DFT results

Formula, Symmetry, Case, Functional, Remark, Result, experiment
TaPtSi, "Pnma, No. 62", -, r²SCAN, -, D_calc 14.80 g cm⁻³; mean distance to the closest neighbouring atom 2.472 Å; length of lattice vector a 6.442 Å; cell parameter along the b axis 3.804 Å; c 7.399 Å; average distance from the Ta site to its 15 nearest neighbors 2.972 Å, "a = 6.406, b = 3.805, c = 7.38 Å (powder XRD, on the paper's own axes)"
GaAl2P2As, "I-4m2, No. 119", (001)-plane biaxial strain: +3%, r²SCAN, -, lattice strain Δd/d0 of the (001) planes -2.832 %, -
Mg6TeS4Se, "Cm, No. 8", -, r²SCAN, -, average distance from the Mg site to its 4 nearest neighbors 2.533 Å, -
Hf2Pt2Se7Te, P3m1, -, r²SCAN+rVV10, without LO-TO splitting, highest-frequency Γ mode without LO–TO splitting 231 cm⁻¹, -